First-principles data

At the HSE06 hybrid DFT level, Cd2Sn2S3Te (P3m1) (on the lattice of Cd2Zn2S3Te) shows a calculated bandgap of 0.00 eV.
At the DFT (PBE) level, GeHfCSn (Pmm2) shows a calculated bandgap of 0.00 eV.
At the DFT (PBE) level, HfSnS2Se2 (P3m1) (-3% biaxial strain in the (0001) plane) shows a calculated bandgap of 0.25 eV.
At the DFT (PBEsol) level, CdZnBi4 (F222) shows a calculated bandgap of 0.00 eV.
According to HSE06 hybrid DFT, HfZr2WBr12 (R-3m) (remark: doubtful: the step to a band edge, which was taken from another method's bands, may not hold here) has a calculated bandgap of 0.00 eV.
According to rev-vdW-DF2, AlNbTe4 (I222) has a calculated bandgap of 0.42 eV.
At the DFT (PBE) level, Ag3CuAl8 (C222) (+1.6% biaxial strain in the (001) plane, other dimensions held) shows a calculated bandgap of 0.00 eV.
At the GW (G0W0@PBE) level, HfZrO4 (P-4m2) shows a calculated bandgap of 5.92 eV.
According to DFT (PBE), Co2Au3 (R-3m) (on the lattice of Co2Cu3) has a calculated bandgap of 0.00 eV.
According to DFT (PBE), rutile GeO2 (P42/mnm) has a calculated bandgap of 1.26 eV. When it is measured, the band gap is 4.68 eV (rutile, 10 K, optical absorption).
At the r²SCAN0 level, ScAlO3 (R32) shows a calculated bandgap of 7.57 eV.
According to DFT-LDA, tetragonal PbTiO3 (P4mm) has a calculated bandgap of 1.52 eV.
At the PBE0 level, InBNP (P3m1) shows a calculated bandgap of 1.41 eV.
According to DFT-LDA, PtLiSb3 (I4mm) has a calculated bandgap of 0.00 eV.
At the DFT (PBEsol) level, CdLaScO4 (I4mm) shows a calculated bandgap of 0.89 eV.
According to r2SCAN meta-GGA, BiRuO3 (R3c) (+2.25% shear strain between [0001] and [1-100]) has a calculated bandgap of 0.00 eV.
According to DFT (PBEsol), SnMoS2Se2 (P2/m) has a calculated bandgap of 0.00 eV.
According to HSE06@PBE, SrCd2As2 (P-3m1) (+2.4% biaxial strain in the (0001) plane) (remark: doubtful: the step to a band edge, which was taken from another method's bands, may not hold here) has a calculated bandgap of 0.60 eV.
According to HSE06 hybrid DFT, double perovskite Rb2NaInF6 has a calculated bandgap of 7.75 eV.
At the DFT (PBEsol) level, Ge3Si3N8 (Cc) shows a calculated bandgap of 3.32 eV.
According to r2SCAN meta-GGA, Si2GeSb4 (P21/m) has a calculated bandgap of 0.00 eV.
At the HSE06 hybrid DFT level, W3MoS8 (P-6m2) (+0.5% uniaxial strain along [1-100]) shows a calculated bandgap of 1.38 eV. In experiments on Mo0.25W0.75S2 (alloy, P63/mmc), the band gap is 2.27 eV (1 layer, 300 K, scanning tunnelling spectroscopy).
At the PBEsol0 level, SnF2 (P41212) (+1% biaxial strain in the (110) plane) shows a calculated bandgap of 4.89 eV.
According to PBE0, marshite (CuI) has a calculated bandgap of 2.91 eV. Measurements on it find a band gap of 3.1 eV (approximate value).